At the r2SCAN level, Ti5CO2N2 [R-3m] shows a mass density of 5.30 g/cm3, a signed distance to the hull of all other phases (positive above) of 45 meV per atom, a cohesive energy per atom of 6.71 eV per atom and a N(E_F) of 0.51 per eV per atom.
According to r²SCAN+rVV10, the (110) Zn3CdGe4N8 surface [P1] (remark: may be polar) has a surface energy σ of 2.1 J/m².
At the r2SCAN level, AgAl3As2Te2 [P-4m2] shows an optical dielectric constant calculated with r2SCAN of 8.00.
At the r2SCAN level, the (010) IrRh5Hf4 surface [C2/m] shows a vacuum work function of 4.3 eV.
According to r²SCAN+rVV10, Nb3TiO6 [R-3] has an average volume per atom of 13 A^3/atom.
According to r²SCAN+U, CaNi2FeP3O12 [Imma] has a mass density of 3.79 g/cm3 and a signed distance to the hull of all other phases (positive above) of -7 meV per atom.
At the r2SCAN level, calcite-type indium orthoborate [R-3c] shows a mass density of 5.50 g/cm3, a signed distance to the hull of all other phases (positive above) of -90 meV per atom and a cohesive energy per atom of 5.71 eV per atom.
At the r2SCAN level, Ag in an interstitial position in tetragonal Ru2Ge3 shows a relaxation volume of one Ag interstitial of 13.7 Å3 and an Ag-induced change in net cell magnetic moment (one atom added) of 0.00 μ_B.
At the r2SCAN level, RhMo3Ta4 [Pmmm] shows a K_0 of 245 GPa.
According to r²SCAN+rVV10, CuPt-ordered Ga2AsP [R3m] has a shear modulus G of 53 GPa and an elastic modulus (E) of 130 GPa.
At the r2SCAN level, the (111) surface of TiZnAl2 [P4/mmm] shows a vacuum work function of 4.6 eV.
According to r2SCAN, Hf3Cr2Ga6 [Pmmn] has a total magnetic moment per atom of 0.0 μB/atom.
At the r2SCAN level, chalcopyrite AGSe shows a K_0 of 58 GPa. In the lab, it shows a bulk modulus of 54.8 GPa (chalcopyrite).
At the r2SCAN level, FeGaTeO6 [P-31c] shows a shear modulus G of 97 GPa and an elastic modulus (E) of 247 GPa.
According to r²SCAN, against HSE06's band edges, a Fe substitutional on Sc in Hf3Sc4O12 [P-1] has a donor level below the CBM of 4.67 eV, an acceptor ionization energy ΔE_A from the valence band edge of 3.49 eV and a min(E_T − E_V, E_C − E_T) for the deepest defect level of 2.53 eV.
At the DD-RSH-CAM with spin-orbit coupling level, ilmenite NaBiO3 [R-3] shows a calculated E_gap of 3.6 eV. As measured, NaBiO3 (R-3) has a band gap of 2.53 eV.
According to r2SCAN, Pa3LiO8 [C2] has a mass density of 8.88 g/cm3, a signed distance to the hull of all other phases (positive above) of 5 meV per atom and a cohesive energy per atom of 7.31 eV per atom.
According to r²SCAN+rVV10, a neutral Ru-site vacancy in RuK2ONBr5 [Pnma] (Ru-rich chemical potentials) has a formation enthalpy of 4.4 eV.
At the r2SCAN level, interstitial F in Fe15Ir [Pm-3m] shows a relaxation volume of one F interstitial of 16.7 Å3 and a F-induced change in net cell magnetic moment (one atom added) of 1.9 μ_B.
According to a learned potential, on a structure that the potential relaxed and DFT didn't, iridium diboride (IrB2) [C2/m] has a V_MLIP (MLIP-relaxed geometry, not DFT-relaxed) of 9.27 A^3/atom, a formation energy from a machine-learning potential on its own relaxed structure without DFT relaxation of -0.063 eV per atom and a machine-learned force field energy above the hull of competing phases (MLFF-optimised geometry, not optimised by DFT) of 78 meV per atom.
According to HSE06, MoIn6O12 [R-3] has a calculated minimum direct band gap of 3.82 eV, a calculated E_g (with SOC) of 3.74 eV and a mass density of 6.98 g/cm3.
According to r²SCAN+rVV10, SrBaAs3 [Pnna] has a calculated E_gap of 0.0 eV.
At the r2SCAN level, Ti2Sc2O7 [C2/m] shows a self-trapped hole (STH) binding energy of 0.69 eV and a depth of the hole polaron level of 1.92 eV.
At the r2SCAN level, a single aluminum impurity atom in fluorite-type cobalt disilicide shows an enthalpy of dissolution per Al atom of -0.04 eV, a solution enthalpy ΔH_sol of Al at the solid solubility limit of 0.30 eV, an Al impurity relaxation volume Ω_rel of 3.1 Å3 and a binding energy between a vacancy and a solute Al atom of 0.21 eV.
According to r²SCAN+U, Ti7MnSi8O28 [P1] has a calculated E_gap of 1.1 eV.
According to r2SCAN, B in an interstitial position in Ti5Ga2N3 [R-3m] has an E_bind (single B interstitial) of -0.95 eV, a relaxation volume of one B interstitial of 0.5 Å3 and a B-induced change in net cell magnetic moment (one atom added) of 0.00 μ_B.
At the r²SCAN+rVV10 level, In2Y6O [Fm-3m] shows a shear modulus G of 37 GPa and an elastic modulus (E) of 94 GPa.
At the r²SCAN+rVV10 level, defect chalcopyrite cadmium aluminum selenide shows an average volume per atom of 26 A^3/atom. Experiment gives it a volume of 25.20 Å³/atom (diffraction).
At the the study of a defect (r²SCAN+rVV10, against HSE06's band edges) level, Fe on Ga's site in AgGaTeS [Cc] shows a defect formation energy E_f (E_F at midgap, most favorable chemical potentials) of 0.49 eV.
According to r²SCAN+rVV10, the (11-23) K2Si surface [R-3m] has a vacuum work function of 2.2 eV.
According to RPBE, the (111) surface of Pd5Se8 [F-43m] has an adsorption energy of atomic hydrogen at the GGA-RPBE level of 0.04 eV, an adsorption energy of atomic sulfur at the GGA-RPBE level of 0.42 eV and a RPBE adsorption energy of H relative to that of S of -0.38 eV.
According to r²SCAN, at 300 K with vibrations, SnPtS [Pca2_1] has a r2SCAN volume at 300 K including vibrational effects of 19.66 A^3/atom.